With HSE06@PBE, we obtain for LaLi2GaO4 (C2/m) (under 10 GPa pressure) a computed smallest direct gap of 4.350 eV.
Calculations on LiNbO3-type MgSiO3 with DFT-PBE yield a computed smallest direct gap of 5.107 eV. In the lab, MgSiO3 (enstatite, Pbca) shows a band gap of 8.8 eV (300 K, normal-incidence specular reflectance).
Calculations on CsReN2F2 (C2/c) (+1% axial strain in the [100] direction) with vdW-DF-cx yield a computed smallest direct gap of 1.091 eV.
With DFT-PBEsol, we obtain for Cs2TaNbO6 (P4/mmm) a computed smallest direct gap of 1.341 eV.
Calculations on alpha-LiBO2 (-2.25% axial strain in the [001] direction) with revPBE+D3 yield a computed smallest direct gap of 6.108 eV. When unstrained LiBO2 (P21/c) is measured, the optical gap is 7.56 eV (vacuum-UV transmission cutoff).
Calculations on beta-NaFeO2-type ZnGeN2 with PBE0@PBE yield a computed smallest direct gap of 3.681 eV. Measurements on ZnGeN2 (Pna21) find a band gap of 3.4 eV (beta-NaFeO2-type orthorhombic, powder, UV-vis diffuse reflectance).
Calculations on GaBNAs (P-6m2) with HSE06@PBE yield a computed smallest direct gap of 1.200 eV.
With GLLB-SC, we obtain for PbO (Pmn2_1) a computed smallest direct gap of 3.417 eV. Experimentally, PbO (P4/nmm) has a smallest direct gap of 2.84 eV (300 K, optical absorption).
Calculations on Cd4AlVO8 (P2/m) (on the lattice of Zn4AlVO8) with DFT (LDA) yield a computed smallest direct gap of 0.620 eV.
Calculations on AgBr (Fm-3m) (at the lattice parameters of AgCl) with PBE+D3 yield a computed smallest direct gap of 3.030 eV. In the lab, unstrained AgBr (phase not stated) shows a smallest direct gap of 4.44 eV (4.2 K, exciton peak plus binding energy, optical absorption).
Calculations on Zn2SnGeO6 (R3) with HSE06@PBE yield a computed smallest direct gap of 4.005 eV.
Calculations on Cs2LiVS4 (Fddd) (+2.4% axial strain in the [010] direction) with GLLB-SC yield a computed smallest direct gap of 2.775 eV.
With PBE0@PBE, we obtain for CaPb2Zr3O9 (Amm2) a computed smallest direct gap of 5.179 eV.
With DFT-PBEsol, we obtain for ScInN2 (P3m1) a computed smallest direct gap of 1.440 eV.
Calculations on a two-dimensional (2D) nanosheet of Sn3GeSSe7 (biaxial strain ε_∥ = +2%) with PBE+D3(BJ) yield a computed smallest direct gap of 0.683 eV.
With GLLB-SC, we obtain for BAlN2 (P3m1) a computed smallest direct gap of 7.122 eV.
With hybrid DFT (HSE06), we obtain for GaBN2 (P-6m2) a computed smallest direct gap of 3.652 eV.
With HSE03, we obtain for Hf3SnO8 (Pmm2) a computed smallest direct gap of 4.214 eV.
With DFT-PBE, we obtain for Pb2HfTiO6 (P4mm) (at 10 GPa) a computed smallest direct gap of 1.848 eV.
With HSE06@PBE, we obtain for ZnPb3O4 (P4mm) (+0.5% axial strain in the [100] direction) a computed smallest direct gap of 2.786 eV.
With rev-vdW-DF2, we obtain for GeY2Sb2Te7 (P3m1) (-1.5% (0001) biaxial strain) a computed smallest direct gap of 0.613 eV.
Calculations on GaAlO3 (Cm) (+1.5% (001) biaxial strain) with HSE06@PBE yield a computed smallest direct gap of 4.932 eV. Measurements on GaAlO3 (alloy, R-3c) find a band gap of 6.45 eV (film, XPS energy-loss onset).
With DFT-PBEsol, we obtain for Hf3ZrO8 (Pmm2) (under 6 GPa pressure) a computed smallest direct gap of 4.496 eV.
Calculations on 4H-SnSe2 with GW (G0W0@PBE) yield a computed smallest direct gap of 1.300 eV. When SnSe2 (P-3m1) is measured, the smallest direct gap is 1.62 eV (optical measurement).
With rSCAN, we obtain for GaAlPAs (Pmm2) (-0.8% axial strain in the [010] direction) a computed smallest direct gap of 1.730 eV.
Calculations on a two-dimensional (2D) nanosheet of ZrS2 (uniaxial ε = +1.5% along the shortest lattice translation) with DFT (LDA) yield a computed smallest direct gap of 1.443 eV.
Calculations on CuAu-ordered GaAlN2 (P-4m2) (+1.5% axial strain in the [001] direction) with revTPSS yield a computed smallest direct gap of 2.618 eV.
With hybrid DFT (HSE06), we obtain for ScPb2TaO6 (Pmm2) a computed smallest direct gap of 3.807 eV.
With PBE0@PBE, we obtain for WMoS4 (P-6m2) (+1.5% (0001) biaxial strain) a computed smallest direct gap of 2.732 eV. In experiments on unstrained Mo0.5W0.5S2 (alloy, 2H, P63/mmc), the smallest direct gap is 1.94 eV (80 K, reflectance spectroscopy).
Calculations on Cs2ZnS2 (Ibam) (+4.5% (001) biaxial strain) with DFT-PBE yield a computed smallest direct gap of 2.501 eV.
With HSE06+D3(BJ)+SOC, we obtain for OsAl2 (I4/mmm) (+1.6% biaxial strain in (001), no Poisson relaxation) a computed smallest direct gap of 1.826 eV.
With SCAN, we obtain for GaInN2 (P3m1) a computed smallest direct gap of 0.591 eV. In experiments on In0.5Ga0.5N (alloy, wurtzite, P63mc), the band gap is 1.75 eV (film, 295 K, optical absorption).